Computed values

Sc₂ZrGa₂ in P4/mbm | DFT (PBEsol) | volume per atom 19 Å^3/atom
A15 trichromium silicide | DFT (r2SCAN) | volume per atom 11 Å^3/atom; vs expt.: volume 11.81 Å³/atom (diffraction)